orthorhombic As2 B1 In2 Sb1 (Imm2); r2SCAN meta-GGA; mean atomic volume: 25 Å³/atom
TaWMo2C4 (P3m1), +2% biaxial strain in the (0001) plane, other dimensions held; GGA-PBEsol; density of states within about 0.2 eV of the Fermi energy: 0.349 states/eV per atom; elastic strain energy: 21.16 meV atom⁻¹; average in-plane normal stress (+ tensile, − compressive): 15.60 GPa
TiIn2AlO6 (R3), -1% biaxial strain in the (0001) plane; GGA-PBEsol; mean atomic volume: 11 Å³/atom
NiCuAl4 (C2/m); r2SCAN meta-GGA; mean atomic volume: 14 Å³/atom
orthorhombic Li2UO4 (lithium monouranate) (Cmmm); r2SCAN meta-GGA; lowest Γ-point phonon frequency excluding acoustic modes (imaginary reported as negative): -110.5 cm^-1
trigonal HgCl2 (corrosive sublimate) (P-3m1); HSE06+D3 (remark: doubtful: two programs disagree under rev-vdW-DF2); mean atomic volume: 26 Å³/atom; vs measured: HgCl2 (Pnma): volume = 27.37 Å³/atom (diffraction)
URhIn (P-62m), +1.5% biaxial strain in the (0001) plane; GGA-PBEsol; a: 7.227 angstrom; unit-cell parameter c: 4.019 angstrom; calculated density: 12.49 g/cm³; mean NN distance: 2.800 angstrom; minimum distance from U to its nearest neighbors: 2.959 angstrom; distance from U to its farthest first-shell neighbor: 3.304 angstrom
Mn2Co3Si (P63/mmc); PET-OMat-S (machine-learned potential); E_form: -0.2 eV atom⁻¹
alpha-AgSbS2 (C2/c), started as Cc; PET-OMat-S (machine-learned potential); mean atomic volume: 25 Å³/atom; vs measured: volume = 23.17 Å³/atom (diffraction)
tetragonal GeSe2 (germanium(IV) selenide) (I-42d), (110)-plane biaxial strain: -1.5%, cell clamped out of plane; GGA-PBEsol; calculated lowest direct band-gap energy E_dir: 1.612 eV; vs measured: unstrained GeSe2 (P21/c): band gap = 2.5 eV (crystalline)
FeSi-type RhSn, at 1.5 GPa; GGA-PBEsol; density of states within about 0.2 eV of the Fermi energy: 0.281 states/eV per atom
Ba2NbIrO6 (Fm-3m); HLE17 (remark: doubtful); harmonic mean of the directional hole effective masses: 2.113 m₀
CoPdNi4 (C2/m), +1.5% uniaxial strain along [100]; HSE06 hybrid DFT (remark: doubtful: the cells may be in different spin or electronic states, so their differences needn't come from the stated change); magnetic moment per atom: 0.9 μB/atom
monoclinic C2H8N4O3 (P21/c), at 2 GPa; vdW-DF-C09; calculated lowest direct band-gap energy E_dir: 5.265 eV
cubic Al1 Rh7 (Fm-3m), (001) biaxial strain, ε = -1.5%; BEEF-vdW; density of states within about 0.2 eV of the Fermi energy: 1.071 states/eV per atom; elastic strain energy: 7.631 meV atom⁻¹; average in-plane normal stress (+ tensile, − compressive): -5.624 GPa
rhombohedral In4 P4 Se1 Zn1 (R3m), (0001) biaxial strain, ε = +2.4%; PET-OMat-S (machine-learned potential); mean atomic volume: 27 Å³/atom